Simulation summary

tetragonal barium manganese arsenide [I4/mmm]; GGA-PBEsol; cell parameter a 4.010 Å; unit-cell edge length c 13.02 Å; density ρ 6.297 g/cm^3; mean distance to the closest neighbouring atom 2.637 Å; vs experiment: a = 4.154, c = 13.415 Å (tetragonal ThCr2Si2-type, 10 K, neutron powder diffraction)